{"compound": "InSnO3 (indium tin oxide)", "space_group": "P-31m", "system": "-0.8% equibiaxial strain in (0001)", "method": "PBEsol+D3", "atomic volume [Å3/atom]": 17.1}
{"compound": "Cu-Ir-In compound Cu3IrIn8", "space_group": "Pm-3m", "method": "BEEF-vdW", "atomic volume [Å3/atom]": 22.7}
{"compound": "post-perovskite gallium oxide", "observed": "Ga2O3 (C2/m): volume 10.44 Å³/atom (273 K, diffraction)", "method": "MACE-MPA-0 (machine-learned potential)", "atomic volume [Å3/atom]": 9.6}
{"compound": "LiAgAl2Sn2Se8", "space_group": "Imm2", "system": "[001] axis strained uniaxially by +1%", "method": "PET-OMat-S (machine-learned potential)", "atomic volume [Å3/atom]": 24.4}
{"compound": "Mo-Cu compound Mo4Cu3", "space_group": "Fmmm", "method": "r2SCAN", "atomic volume [Å3/atom]": 13.9}
{"compound": "Mn3As", "space_group": "P6322", "method": "rMS-RPBEl", "remark": "not the ground state", "atomic volume [Å3/atom]": 14.6}
{"compound": "ilmenite NiTiO3", "space_group": "R-3", "observed": "volume 10.08 Å³/atom (diffraction)", "method": "rigid-ion Morse (force field)", "atomic volume [Å3/atom]": 10.4}
{"compound": "W-Ni compound WNi8", "space_group": "I4/mmm", "method": "HSE12", "atomic volume [Å3/atom]": 10.8}
{"compound": "Au-Pd-Sn compound AuPdSn4", "space_group": "I-4m2", "method": "PBEsol", "atomic volume [Å3/atom]": 22.6}
{"compound": "tantalum diselenide", "space_group": "P2_1/c", "observed": "TaSe2 (P63/mmc): volume 21.75 Å³/atom (diffraction)", "method": "MS0", "atomic volume [Å3/atom]": 23.0}
{"compound": "C6H4F8N2O6", "space_group": "P-1", "system": "under 2 GPa", "observed": "C6H4F8N2O6 (P-1) at ambient pressure: volume 11.69 Å³/atom (293 K, diffraction)", "method": "r²SCAN+D3(BJ)", "atomic volume [Å3/atom]": 9.4}
{"compound": "NdCu2BiO2Se2", "space_group": "P4mm", "method": "PBEsol", "atomic volume [Å3/atom]": 16.7}